PET-MAD-S 1.6 (machine-learned potential) run on wurtzite ZnO (space group P6_3mc), under biaxial strain of -2.25% in the (10-10) plane finished: volume = 11.6 Å³ per atom [experiment: unstrained ZnO (P63mc): volume = 11.90 Å³/atom (293 K, diffraction)]
vdW-DF run on CaCdO2 (calcium cadmium oxide) (space group P4/mmm) finished: volume = 14.4 Å³ per atom